When a neutral In vacancy defect (6-fold site) in ordered Sn$_{0.5}$Ge$_{0.5}$In$_2$Se$_4$ (No. 160) (cell size N$_{atoms}$ = 28) is calculated with DFT (PBEsol), the DOS within ~0.4 eV of E$_F$ is 0.235 states/eV per atom.

We ran MACE-MPA-0 (machine-learned potential) on intermetallic SrEu$_3$Mg$_4$Bi$_8$ (No. 38) and found that its aggregate shear-wave velocity V$_S$ is 1.703 km s⁻¹ and its Debye characteristic temperature from elastic data is 177.7 K.

When ordered Cs$_{0.5}$Rb$_{0.5}$ZnP (11-20) (No. 164) (8.1 Å thick layer) is calculated with hybrid DFT (HSE06), the computed smallest valence-to-conduction band gap at the same k-point is 1.977 eV.

When a neutral Rh vacancy defect in magnesium rhodium germanide MgRh$_4$Ge$_6$ (No. 121) (33-atom simulation cell, with respect to the elemental phases) is calculated with DFT (PBEsol), the E$_{form}$ is 2.5 eV.

When intermetallic ScZrZn$_2$ (No. 225) is calculated with DFT-LDA, the c$_{44}$ is 75.96 GPa, the Poisson's ratio (Hill) is 0.315, the polycrystalline longitudinal sound velocity is 5.102 km s⁻¹, the aggregate shear-wave velocity V$_S$ is 2.652 km s⁻¹ and the Debye characteristic temperature from elastic data is 341.7 K.

We ran hybrid DFT (HSE06) on Ga substituting for Fe (next to 8 Fe) in Fe3Al (Fm-3m) (16.7% Ga) (remark: doubtful: the cells may differ in a second way, such as a distortion that only some of them made, so their differences needn't come from the stated change) and found that its DOS within ~0.4 eV of E$_F$ is 0.250 states/eV per atom, its spin polarization near E$_F$ is -11.66 %, its net spin magnetisation per cell is 12.99 Bohr magnetons and its highest spin magnetic moment among all atomic sites is 2.909 Bohr magnetons.

We ran hybrid DFT (HSE06) on the (010) surface of RaAg2SiSe4 (I222) (10.9 Å film) and found that its electron affinity is 3.4 eV.

We ran DFT (PBEsol) on LaPtBi (P63mc) (remark: without LO-TO splitting) and found that its highest phonon wavenumber at q = 0 (without LO–TO splitting) is 146 cm⁻¹.

When LiCu2TaSe4 (P-42m) is calculated with SevenNet-0 (machine-learned potential), the volume is 26 Å³ per atom.

When Cl replacing Se (next to 3 W) in W$_3$TaS$_4$Se$_4$ (No. 25) (1 in every 8 substituted) is calculated with GFN1-xTB (tight binding), the DOS within ~0.4 eV of E$_F$ is 0.237 states/eV per atom.

When Zn3Ga2Ge3N8 (P-4) is calculated with PET-OMat-S (machine-learned potential), the formation enthalpy is -0.3 eV per atom.

We ran DFT (r2SCAN) on intermetallic GdPdCd (No. 189) and found that its total magnetic moment per atom is 2.5 Bohr magnetons per atom. Experimentally, GdPdCd (P-62m) has a saturation moment per atom of 2.433 μB (4.2 K, magnetization at 5 T).

When the (010) face of barium oxide BaO$_3$ (No. 41) (14.3 Å thick layer) is calculated with optB88-vdW, the electron affinity is 2.6 eV.

We ran DFT (r2SCAN) on Pb substituting for Bi (site 1 of 2) in CaBi2RuO6 (R3) (1 in 6) (remark: doubtful: the reference from which the result counts may be unsound) and found that its substitutional energy is -0.5 eV.

When intermetallic NbIr (001) (No. 11) (9.8 Å thick layer) is calculated with PBEsol+DMFT, the maximum dynamically screened moment of a d shell in the paramagnetic state is 0.134 Bohr magnetons, the highest instantaneous on-site magnetic moment of the d electrons is 1.734 Bohr magnetons and the quasiparticle mass enhancement is 1.080.

We ran DFT (r2SCAN) on intermetallic Ru$_2$CoAl$_3$ (No. 139) and found that its formation enthalpy is -0.7 eV per atom.

When Ga$_4$InPN$_3$Sb (No. 8) is calculated with DFT (r2SCAN), the density ρ is 5.881 g/cm³, the nearest-neighbor distance averaged over all atoms is 2.103 Å, the lattice parameter a is 20.20 Å, the cell parameter along the b axis is 3.273 Å, the lattice constant c is 5.169 Å and the β (conventional cell) is 103.5 deg.

When As replacing O (next to 1 Te) in γ-tellurium dioxide (No. 19) (1 in every 16 substituted) is calculated with hybrid DFT (HSE06), the computed maximum gap around the Fermi energy is 1.491 eV, the computed occupied-unoccupied gap is 1.491 eV, the net spin magnetisation per cell is 1 Bohr magnetons and the highest spin magnetic moment among all atomic sites is 0.516 Bohr magnetons. In the lab, undoped TeO2 (P43212) shows a band gap of 3.69 eV (powder, 295 K, diffuse reflectance).

When the (100) face of lithium thallium manganese bromide Li$_2$TlMnBr$_6$ (No. 2) (15.6 Å thick layer) is calculated with PBEsol+DMFT, the maximum dynamically screened moment of a d shell in the paramagnetic state is 4.195 Bohr magnetons and the highest instantaneous on-site magnetic moment of the d electrons is 4.282 Bohr magnetons.

When RbO$_2$F$_2$ (100) (No. 12) (6.7 Å thick layer) is calculated with DFT-LDA, the work function Φ is 6.2 eV.

When the barium gallium oxide BaGa$_4$O$_7$ (No. 176) is calculated with TPSS (remark: doubtful: it includes the strain energy of another functional's geometry), the formation enthalpy is -2.2 eV per atom.

When Pd replacing Y in zircon-type yttrium orthovanadate (1 in every 8 substituted) is calculated with DFT (PBEsol), the net spin magnetisation per cell is 1 Bohr magnetons and the highest spin magnetic moment among all atomic sites is 0.514 Bohr magnetons.

When Bi replacing Te (site 5 of 6) in ordered Cd$_{0.375}$Zn$_{0.625}$Te (No. 25) (1 in every 16 substituted) is calculated with DFT (r2SCAN) (remark: doubtful), the computed maximum gap around the Fermi energy is 0.866 eV.

When Cd replacing Na in sodium hydrogen fluoride (No. 166) (1 in every 8 substituted) is calculated with optB88-vdW (remark: doubtful), the net spin magnetisation per cell is 0.125 Bohr magnetons and the highest spin magnetic moment among all atomic sites is 0.072 Bohr magnetons.